Computed values

1. CsBrF6 [R-3m], -1.5% uniaxial strain along [0001]: r2SCAN calculated energy band gap 4.04 eV
2. Ga10N8AsP [C222, no. 21]: TPSS calculated energy band gap 0.00 eV
3. YNiAl4Sn2 [R-3m]: WC calculated energy band gap 0.00 eV
4. K2Fe2AlGaH12 [C2, no. 5], -1.5% biaxial strain parallel to (001): r2SCAN calculated energy band gap 1.73 eV
5. Ga3AlP2SbAs [P1, no. 1], at p = 1 GPa: ωB97X calculated energy band gap 5.28 eV
6. Cd3Zn2Se3Te2 [Cm]: HSE06 calculated energy band gap 1.34 eV
7. α-PbO2 [Pbcn, no. 60]: HSE06 calculated energy band gap 0.18 eV [measured: PbO2 (β, P42/mnm): optical gap 1.7 eV]
8. Pt2AgAuGa4 [Pm], +1% biaxial strain in the (010) plane: HSE06 calculated energy band gap 0.00 eV
9. Rb2SeI6 [Fm-3m, no. 225]: HSEsol calculated energy band gap 1.35 eV
10. CaSiP2O8 [C2/c, no. 15], -3.6% strain along the [001] axis, no transverse cell relaxation: HSE06 calculated energy band gap 7.91 eV
11. Ni4BSi [P4/mmm]: HSE06 calculated energy band gap 0.00 eV
12. C3Te8 [P-1, no. 2], at p = 1 GPa: rVV10 (remark: doubtful: the gap is so narrow that the bands may be crossed or inverted) calculated energy band gap 0.12 eV
13. Lu2O3 [Cmcm, no. 63], -2% biaxial strain parallel to (010): PBEsol calculated energy band gap 2.20 eV [measured: unstrained Lu2O3 (cubic, Ia-3): band gap 5.8 eV]
14. KLaHfTiO6 [F-43m]: r2SCAN calculated energy band gap 2.87 eV
15. LaYSi2O7 [C2/c, no. 15], C2 ordered phase, 33% dissimilar pairs: MGGAC calculated energy band gap 5.53 eV
16. MoRuIrO6 [P-3m1], at 2 GPa: PBEsol+DMFT calculated energy band gap 0.00 eV
17. C51H33Cl3O4S4 [P1, no. 1]: GW (G0W0@PBEsol) calculated energy band gap 4.61 eV
18. CClF3 [Cmc21], at 1.5 GPa: LDA calculated energy band gap 6.62 eV
19. Ca3Ag2Zn2P4 [P-3m1, no. 164]: TPSS calculated energy band gap 0.00 eV
20. Fr2ZnCdAs2 [P-6m2], +1.5% biaxial strain in the (0001) plane: SG4 calculated energy band gap 0.00 eV
21. SrPd2GaAl [I-4m2, no. 119]: TM calculated energy band gap 0.00 eV
22. MgGaSiN3 [Cc], +1% biaxial strain in the (001) plane: PBE0 calculated energy band gap 5.54 eV
23. Nb2ZrSeTe5 [P3m1, no. 156], -1.2% biaxial strain parallel to (0001): HSE06+D3(BJ) calculated energy band gap 0.00 eV
24. Ru2SiGe [P2_1, no. 4]: GW (G0W0@r2SCAN) (remark: doubtful) calculated energy band gap 0.40 eV [measured: RuSi0.5Ge0.5 (alloy, P213): band gap 0.2 eV (electrical transport)]